Calculated properties

Ir3Ni (I4/mmm, tetragonal) / DFT (PBEsol) / volume: 13.2 Å^3/atom
KCuC2 (P4/mmm, tetragonal) / DFT (PBEsol) / volume: 21.9 Å^3/atom; vs measured: KCuC2 (P42/mmc): volume = 22.92 Å³/atom (diffraction)
HgInPSe (R3m) / PET-OMat-S (machine-learned potential) / volume: 28.4 Å^3/atom
CaY2O2 (I4/mmm, tetragonal) / SevenNet-0 (machine-learned potential) (remark: doubtful: it relaxed to a cell whose proportions differ from the given one's by over 8%) / volume: 24.6 Å^3/atom
MgNiIn (Pnma, orthorhombic) / r2SCAN meta-GGA / volume: 18.8 Å^3/atom
Co3Pd2Ni3 (R3m, rhombohedral) / EAM (force field) / volume: 12.2 Å^3/atom
In2MnTeO8 (Cmmm) / r²SCAN+rVV10 / volume: 11.6 Å^3/atom
Ag3AuIn4Sn4 (P-43m, cubic) / r2SCAN meta-GGA / volume: 24.7 Å^3/atom
La2CoSi (R3m, rhombohedral) / SevenNet-l3i5 (machine-learned potential) (remark: doubtful: it relaxed to a cell whose proportions differ from the given one's by over 8%) / volume: 26.0 Å^3/atom
Ca2YZn3 (P4/mmm, tetragonal) / r2SCAN meta-GGA / volume: 23.7 Å^3/atom
BiSb3S2Se4 (Pm, monoclinic) / r²SCAN+D3(BJ)+SOC / volume: 27.1 Å^3/atom
Mo5Ir4Ni (P4/mmm, tetragonal) / r2SCAN meta-GGA / volume: 14.4 Å^3/atom